Task: estimate the PBE+D3 result for an Al substitutional on Zn in CdZnSSe in R3m (1/7 substitution).
Answer: computed widest gap near the Fermi level 0.514 eV and computed gap between filled and empty levels 0.000 eV
When Cd0.5Zn0.5S0.5Se0.5 (wurtzite, P63mc) is measured, the band gap is 2.45 eV (film, 300 K, optical transmission).

Task: estimate the HSE06+D4 result for Hg substituting for Ga in In2GaAlN4 in I-4 (1 in 4) (remark: doubtful).
Answer: computed widest gap near the Fermi level 0.521 eV and net spin moment of the cell 1 μB

Q: What does PBE give for a Sc substitutional on Al in zinc-blende AlN (1/27 substitution)?
A: The computed widest gap near the Fermi level is 3.301 eV and the computed gap between filled and empty levels is 3.301 eV.
In the lab, undoped AlN (zincblende, F-43m) shows a band gap of 5.4 eV (indirect).

Q: What does PBEsol give for a neutral Si vacancy in LiNbO3-type MgSiO3 (supercell size: 40 atoms)?
A: The computed widest gap near the Fermi level is 5.399 eV and the computed gap between filled and empty levels is 0.000 eV.
In the lab, undoped MgSiO3 (enstatite, Pbca) shows a band gap of 8.8 eV (300 K, normal-incidence specular reflectance).

Task: estimate the MS2 result for a neutral interstitial Li atom in wurtzite SiC (supercell size: 36 atoms).
Answer: computed widest gap near the Fermi level 2.512 eV and computed gap between filled and empty levels 0.000 eV
Experiment gives undoped SiC (2H, P63mc) a band gap of 3.2 eV.

Task: estimate the PBEsol+D3(BJ) result for a Ge substitutional on As (site 1 of 3) in Ga2PAs in Pm (1/6 substitution).
Answer: computed widest gap near the Fermi level 0.606 eV and computed gap between filled and empty levels 0.000 eV
Experimentally, undoped Ga2PAs (alloy, F-43m) has a band gap of 2.0 eV (300 K).

Task: estimate the GFN1-xTB (tight binding) result for Sb substituting for S (site 1 of 2) in 3R-WS2 in R3m (12.5% Sb).
Answer: computed widest gap near the Fermi level 0.746 eV and computed gap between filled and empty levels 0.000 eV
When undoped WS2 (3R, R3m) is measured, the optical gap is 2.07 eV.

Task: estimate the LDA result for an O substitutional on N (next to 2 Al and 2 Ga) in GaAl2N3 in P2 (1/12 substitution).
Answer: computed widest gap near the Fermi level 2.795 eV and computed gap between filled and empty levels 0.000 eV
Measurements on GaAl2N3 (alloy, P63mc) find a band gap of 4.87 eV (film, optical transmittance and reflectance).